Benchmark for CsCl-type PdMg (Pm-3m)

Lattice constant a. Measurements give 3.17 Å (B2), 3.12 Å (diffraction) and 3.16 Å (diffraction). Calculations give 3.188 Å with GGA-PBE, 3.155 Å with r²SCAN and 3.143 Å with GGA-PBEsol.

Volume. In the lab it is 15.78 Å³/atom (diffraction) and 15.19 Å³/atom (diffraction). Calculations give 16.18 Å³/atom with CHGNet 0.3.0 (machine-learned potential), 16.37 Å³/atom with rVV10, 15 Å³/atom with LDA, 15.54 Å³/atom with r²SCAN+rVV10, 16.19 Å³/atom with GGA-PBE, 15.7 Å³/atom with r²SCAN, 16.65 Å³/atom with revPBE, 15.72 Å³/atom with AM05, 15.61 Å³/atom with MS1, 15.55 Å³/atom with GGA-PBEsol, 16.22 Å³/atom with SevenNet-l3i5 (machine-learned potential), 17.95 Å³/atom with EAM (force field), 16.07 Å³/atom with MACE-MPA-0 (machine-learned potential) and 16.74 Å³/atom with RPBE.